When tetragonal Al2CuPtNi2 (P-4m2, #115) (at p = 10 GPa) is calculated with DFT-LDA, the N(E) within ~0.2 eV of E_F is 0.579 states/eV per atom.
In experiments on Pb2KCl5 (P21/c) at ambient pressure, the volume is 27.44 Å³/atom (diffraction). We ran PET-OMAD-S (machine-learned potential) on tetragonal Pb2KCl5 (I4/mcm, #140) (at p = 3 GPa) and found that its volume per atom is 23.9 Å^3/atom.